KLiO in F-43m, on the lattice of LiAgO | DFT (LDA) (remark: without LO-TO splitting) | top optical phonon: 469 cm-1
ordered In<sub>0.625</sub>Al<sub>0.375</sub>N in Cm | DFT-HSE06 (remark: without LO-TO splitting) | top optical phonon: 739 cm-1
CsRbNaAlH6 in F-43m, +1% biaxial strain in the (001) plane, other dimensions held | DFT-r2SCAN (remark: without LO-TO splitting) | top optical phonon: 1451 cm-1
YAlO<sub>3</sub> in R32 | PET-OMAD-S (machine-learned potential) (remark: without LO-TO splitting) | top optical phonon: 688 cm-1
Cs<sub>4</sub>Sn<sub>3</sub>PbSb<sub>4</sub> in P3m1 | DFT-r2SCAN (remark: without LO-TO splitting) | top optical phonon: 160 cm-1
NbRh<sub>2</sub>Cu in Fm-3m | SevenNet-l3i5 (machine-learned potential) (remark: without LO-TO splitting) | top optical phonon: 165 cm-1
PdFeOTe in P4/nmm | DFT-HSE06 (remark: doubtful: it relaxed to a cell whose proportions differ from the given one's by over 8%; without LO-TO splitting) | top optical phonon: 551 cm-1
Li<sub>2</sub>TaBiO<sub>6</sub> in R3, under biaxial strain of +1.5% in the (0001) plane, other dimensions fixed | DFT-r2SCAN (remark: without LO-TO splitting) | top optical phonon: 776 cm-1
Ag<sub>2</sub>InGaSe<sub>2</sub>Te<sub>2</sub> in C2 | PET-OMAD-S+D3(BJ) (machine-learned potential) (remark: without LO-TO splitting) | top optical phonon: 232 cm-1
Hf<sub>4</sub>AlN<sub>2</sub>Te in P-6m2 | MACE-MPA-0 (machine-learned potential) (remark: without LO-TO splitting) | top optical phonon: 415 cm-1
Cd<sub>2</sub>HgSeTe<sub>2</sub> in C2 | PET-OMAD-S (machine-learned potential) (remark: without LO-TO splitting) | top optical phonon: 186 cm-1
LaRhBN in P4/nmm | DFT-PBEsol (remark: without LO-TO splitting) | top optical phonon: 958 cm-1
SrCu2O2 in I41/amd, -2% uniaxial strain along [001] | DFT-PBEsol (remark: without LO-TO splitting) | top optical phonon: 627 cm-1
Al<sub>3</sub>PSb<sub>2</sub> in Imm2, +1.5% (001) biaxial strain | DFT-r2SCAN (remark: without LO-TO splitting) | top optical phonon: 407 cm-1
MgHg2ZnS4 in R3m | DFT-HSE06 (remark: without LO-TO splitting) | top optical phonon: 371 cm-1
CdAgBi in P63mc | DFT-r2SCAN (remark: without LO-TO splitting) | top optical phonon: 115 cm-1
Cs2TeO4 in I4/mmm | DFT-PBEsol (remark: doubtful: it relaxed to a cell whose proportions differ from the given one's by over 8%; without LO-TO splitting) | top optical phonon: 709 cm-1
Hf<sub>2</sub>ZrMoSe<sub>8</sub> in C2/m | r2SCAN+rVV10 (remark: not the ground state; without LO-TO splitting) | top optical phonon: 245 cm-1
MnSTe in F-43m | DFT-PBEsol (remark: without LO-TO splitting) | top optical phonon: 479 cm-1
Ru₂WNbTa₂ in Cmmm | DFT-PBEsol (remark: without LO-TO splitting) | top optical phonon: 241 cm-1
La<sub>3</sub>P<sub>2</sub>S in Immm | DFT-PBEsol (remark: without LO-TO splitting) | top optical phonon: 259 cm-1
CaIn<sub>2</sub>SiGe in C2/m | DFT-r2SCAN (remark: without LO-TO splitting) | top optical phonon: 293 cm-1
Ga<sub>2</sub>Se<sub>2</sub>Te in I4<sub>1</sub>md, +1% uniaxial deformation along [001] | DFT-r2SCAN (remark: without LO-TO splitting) | top optical phonon: 284 cm-1
Ba2CoAl in R3m, on the lattice of Ba2CoGa | DFT-HSE06 (remark: without LO-TO splitting) | top optical phonon: 248 cm-1
Ti<sub>2</sub>Ag in I4/mmm, -0.5% uniaxial deformation along [001] | SevenNet-l3i5 (machine-learned potential) (remark: without LO-TO splitting) | top optical phonon: 272 cm-1
Ni<sub>2</sub>Au in I4/mmm | PET-OMat-S (machine-learned potential) (remark: without LO-TO splitting) | top optical phonon: 237 cm-1
CoGaS in Pmn2<sub>1</sub> | DFT-r2SCAN (remark: without LO-TO splitting) | top optical phonon: 421 cm-1
Ca<sub>4</sub>Ga<sub>6</sub>O<sub>13</sub> in I-43m, in the Ca<sub>4</sub>Al<sub>6</sub>O<sub>13</sub> lattice | MACE-MPA-0 (machine-learned potential) (remark: without LO-TO splitting) | top optical phonon: 726 cm-1
La2PdZnAs2O2 in P-4m2, +1.6% biaxial strain in the (110) plane | MACE-MPA-0 (machine-learned potential) (remark: without LO-TO splitting) | top optical phonon: 408 cm-1
Cs2Rb2BeAsP in R3m, +1.5% biaxial strain in the (0001) plane | r2SCAN+D3(BJ)-ATM (remark: without LO-TO splitting) | top optical phonon: 834 cm-1
scheelite CaWO<sub>4</sub>, under an applied pressure of 6 GPa | DFT-HSE06 (remark: without LO-TO splitting) | top optical phonon: 963 cm-1; vs experiment: CaWO4 (I41/a) at ambient pressure: highest zone-centre phonon 911 cm⁻¹ (room-temperature Raman scattering)
PbSi<sub>5</sub>C<sub>6</sub> in Pmm2 | DFT-r2SCAN (remark: without LO-TO splitting) | top optical phonon: 892 cm-1